Computed values

- HfN₃Zr₂ in Immm, (001) slab, 4.8-Å-thick slab: GGA-PBE near-Fermi-level density of states (DOS, window half-width ≈ 0.2 eV) 0.613 states/eV per atom
- iron(III) oxide (Fe₂O₃) in R3̄c: GGA-PBEsol near-Fermi-level density of states (DOS, window half-width ≈ 0.2 eV) 1.071 states/eV per atom, spin polarisation in the vicinity of the Fermi level -32.56 %, highest spin moment of any atom 1.468 μB; vs lab value: ordered moment = 4.9 μB (hematite, for Fe, bulk)
- indium bismuthide (InBi) in F4̄3m: revPBE (remark: doubtful) near-Fermi-level density of states (DOS, window half-width ≈ 0.2 eV) 0.077 states/eV per atom
- rock salt germanium carbide in Fm3̄m: DFT-LDA near-Fermi-level density of states (DOS, window half-width ≈ 0.2 eV) 0.423 states/eV per atom, ⟨v_F⟩ 6.912 10⁵ m/s
- AlBP₂ in C2/m, (100) slab, 11.8-Å-thick slab: GGA-PBEsol near-Fermi-level density of states (DOS, window half-width ≈ 0.2 eV) 0.226 states/eV per atom
- fcc cobalt: DFT-LDA near-Fermi-level density of states (DOS, window half-width ≈ 0.2 eV) 1.109 states/eV per atom, ⟨v_F⟩ 3.824 10⁵ m/s, spin polarisation in the vicinity of the Fermi level -70.91 %, highest spin moment of any atom 1.601 μB; vs lab value: Co (cubic close-packed (fcc), nanocrystalline, Fm-3m): ordered moment = 1.8 μB (film, 21.6 nm, for Co, 300 K, SQUID magnetometry)
- Si3CGe2 in P3m1, (11-20) surface, 5.4 Å film: GGA-PBE near-Fermi-level density of states (DOS, window half-width ≈ 0.2 eV) 0.398 states/eV per atom
- AuGa₂, (111) surface slab, ~7 Å thick: r2SCAN meta-GGA near-Fermi-level density of states (DOS, window half-width ≈ 0.2 eV) 0.396 states/eV per atom
- CoRh in P6₃/mmc, (101̄0) slab, 9.0-Å-thick slab: GGA-PBEsol near-Fermi-level density of states (DOS, window half-width ≈ 0.2 eV) 1.473 states/eV per atom, spin polarisation in the vicinity of the Fermi level -32.50 %, highest spin moment of any atom 1.878 μB
- AgAu₅, (100) surface slab, parent-cubic {111} orientation, thickness of about 14 Å, with replacement of the outermost gold by platinum: GGA-PBEsol (remark: doubtful) near-Fermi-level density of states (DOS, window half-width ≈ 0.2 eV) 0.567 states/eV per atom
- Au₃La, (0001) surface slab, ~7 Å thick: GGA-PBEsol near-Fermi-level density of states (DOS, window half-width ≈ 0.2 eV) 0.342 states/eV per atom
- PdNi3 in Pmmm: GGA-PBEsol near-Fermi-level density of states (DOS, window half-width ≈ 0.2 eV) 1.655 states/eV per atom, ⟨v_F⟩ 2.203 10⁵ m/s, spin polarisation in the vicinity of the Fermi level -78.69 %, Voigt–Reuss–Hill shear modulus 87.34 GPa, E_Hill 231.0 GPa, highest spin moment of any atom 0.698 μB
- Nb in Im-3m, (111) surface, 8.5 Å film: r2SCAN meta-GGA near-Fermi-level density of states (DOS, window half-width ≈ 0.2 eV) 1.256 states/eV per atom
- TaNb3C4 in R-3m, (11-20) surface, 6.3 Å film: r2SCAN meta-GGA (remark: doubtful) near-Fermi-level density of states (DOS, window half-width ≈ 0.2 eV) 0.424 states/eV per atom
- Fe₂PSi in Pmc2₁, (010) slab, 5.9-Å-thick slab: GGA-PBE (remark: doubtful) near-Fermi-level density of states (DOS, window half-width ≈ 0.2 eV) 1.388 states/eV per atom
- Ni₂STe in R3m: DFT-LDA near-Fermi-level density of states (DOS, window half-width ≈ 0.2 eV) 0.604 states/eV per atom, ⟨v_F⟩ 4.957 10⁵ m/s
- B2 YIr in Pm-3m, (110) surface, 4.8 Å film: DFT-LDA (remark: doubtful) near-Fermi-level density of states (DOS, window half-width ≈ 0.2 eV) 0.391 states/eV per atom
- MoW₄ in C2/m, (100) slab, 19.3-Å-thick slab: DFT-LDA near-Fermi-level density of states (DOS, window half-width ≈ 0.2 eV) 0.636 states/eV per atom
- C₂HfNb in R3̄m, (112̄0) slab, 8.0-Å-thick slab: GGA-PBEsol near-Fermi-level density of states (DOS, window half-width ≈ 0.2 eV) 0.279 states/eV per atom
- CsK₃ in P4/mmm, (110) slab, 11.3-Å-thick slab: GGA-PBEsol (remark: doubtful) near-Fermi-level density of states (DOS, window half-width ≈ 0.2 eV) 0.835 states/eV per atom
- Ag₂Li in P2/m, (001) slab, 20.7-Å-thick slab: PBE+D3 near-Fermi-level density of states (DOS, window half-width ≈ 0.2 eV) 0.285 states/eV per atom
- hexagonal tantalum disilicide, (0001) slab, 8.8-Å-thick slab: GGA-PBE near-Fermi-level density of states (DOS, window half-width ≈ 0.2 eV) 0.774 states/eV per atom
- CaF2-type nickel disilicide, (111) slab, 18.7-Å-thick slab: GGA-PBE near-Fermi-level density of states (DOS, window half-width ≈ 0.2 eV) 0.311 states/eV per atom
- beta-ZrSi in Cmcm, (010) surface, 10.0 Å film: GGA-PBEsol near-Fermi-level density of states (DOS, window half-width ≈ 0.2 eV) 0.797 states/eV per atom
- AgCuZn2 in P4/mmm, (110) surface, 8.5 Å film: DFT-LDA (remark: doubtful) near-Fermi-level density of states (DOS, window half-width ≈ 0.2 eV) 0.332 states/eV per atom
- orthorhombic palladium monosilicide, (100) slab, 5.6-Å-thick slab: r2SCAN meta-GGA near-Fermi-level density of states (DOS, window half-width ≈ 0.2 eV) 0.429 states/eV per atom
- gold monosulfide (AuS) in P6₃mc, (101̄0) slab, 6.6-Å-thick slab: GGA-PBEsol near-Fermi-level density of states (DOS, window half-width ≈ 0.2 eV) 0.847 states/eV per atom
- C₄MoZr₃ in C2/m, (010) slab, 6.5-Å-thick slab: GGA-PBEsol near-Fermi-level density of states (DOS, window half-width ≈ 0.2 eV) 0.382 states/eV per atom
- BaPbSO6 in F-43m: GGA-PBE near-Fermi-level density of states (DOS, window half-width ≈ 0.2 eV) 1.323 states/eV per atom
- Mo2Co2Ni in I4/mmm: GGA-PBEsol near-Fermi-level density of states (DOS, window half-width ≈ 0.2 eV) 1.113 states/eV per atom, spin polarisation in the vicinity of the Fermi level -54.88 %, highest spin moment of any atom 1.088 μB
- indium (In) in I4/mmm, (110) slab, 4.9-Å-thick slab: r2SCAN meta-GGA near-Fermi-level density of states (DOS, window half-width ≈ 0.2 eV) 0.658 states/eV per atom
- PtNiSi2 in P4mm, (110) surface, 9.2 Å film: DFT-LDA near-Fermi-level density of states (DOS, window half-width ≈ 0.2 eV) 0.213 states/eV per atom